Simulation summary

AlRhCo2 (No. 47) / PET-OMat-S (machine-learned potential) / V/N 12.4 Å³ per atom
Al2SiO5 (Cmcm) / PBEsol / V/N 9.4 Å³ per atom [measured: Al2SiO5 (P-1): volume 9.13 Å³/atom (diffraction)]
Pd (palladium) (No. 225) / PW91 / V/N 15.2 Å³ per atom [measured: volume 14.71 Å³/atom (diffraction)]
L12 Cu3Pd (Pm-3m) / MEAM (force field) / V/N 12.0 Å³ per atom [measured: volume 12.56 Å³/atom (diffraction)]
omega-phase titanium / PET-MAD-S 1.6 (machine-learned potential) / V/N 17.1 Å³ per atom [measured: Ti (P63/mmc): volume 17.66 Å³/atom (diffraction)]
Pd3Cu (No. 139) / MEAM (force field) / V/N 13.8 Å³ per atom
Li3GaIn2O6 (No. 12) / PBE+D3(BJ) / V/N 10.3 Å³ per atom
Th4As3PTe4 (No. 121) / PBEsol / V/N 26.2 Å³ per atom
Rb2AgSbI6 (No. 123) / PBEsol / V/N 41.7 Å³ per atom
NbMoS4 (No. 8) / PBE+D3(BJ) / V/N 17.7 Å³ per atom
alpha-germanium selenide (No. 62) / rev-vdW-DF2 / V/N 23.6 Å³ per atom [measured: volume 22.91 Å³/atom (diffraction)]
Li2Ag2Sn2SbAs3 (No. 42) / PBE / V/N 24.8 Å³ per atom
Pd3P (Pnma) / r2SCAN / V/N 14.6 Å³ per atom [measured: volume 14.35 Å³/atom (diffraction)]
TlAlPAs (No. 6) / PBE / V/N 25.7 Å³ per atom
Na6AsPS4Se4 (No. 1) / vdW-DF2 / V/N 25.4 Å³ per atom
SnGeO4 (Cmmm) / PET-OMat-S (machine-learned potential) / V/N 11.2 Å³ per atom
Sc2GaN3 (No. 36) / LDA / V/N 12.2 Å³ per atom
In2Al2Se3S3 (No. 5) / PET-MAD-S 1.6 (machine-learned potential) / V/N 21.4 Å³ per atom
InGa3N4 (No. 215) / GFN1-xTB (tight binding) / V/N 13.8 Å³ per atom
InGaN2 (No. 115) / r2SCAN / V/N 13.4 Å³ per atom
LaYO3 (P3m1) / PET-OMat-S (machine-learned potential) / V/N 15.2 Å³ per atom
K2PdCl4 (potassium tetrachloropalladate(II)) (No. 123) / PET-OMat-S (machine-learned potential) / V/N 31.0 Å³ per atom [measured: volume 28.77 Å³/atom (diffraction)]
wurtzite CdS (P63mc) / MACE-MPA-0 (machine-learned potential) / V/N 26.3 Å³ per atom [measured: volume 25.12 Å³/atom (diffraction)]
HfMoCN (P3m1) / PBEsol / V/N 11.0 Å³ per atom
Sc3Al2InN6 (C2/m) / LDA / V/N 10.3 Å³ per atom
In5GaN6 (No. 8) / PBE / V/N 15.3 Å³ per atom
rock-salt titanium carbide / MEAM (force field) / V/N 10.8 Å³ per atom [measured: volume 10.13 Å³/atom (diffraction)]
Sn3Si2GeO12 (No. 1) / PBE / V/N 16.1 Å³ per atom
BaSc2B2O7 (No. 155) / PBE / V/N 18.1 Å³ per atom
MgFeF4 (No. 65) / r2SCAN / V/N 11.5 Å³ per atom
CdHgTe2 (No. 160) / CHGNet 0.3.0 (machine-learned potential) / V/N 36.7 Å³ per atom
SnO2 (tin dioxide) (No. 122) / SevenNet-0 (machine-learned potential) / V/N 22.7 Å³ per atom [measured: SnO2 (P42/mnm): volume 11.92 Å³/atom (diffraction)]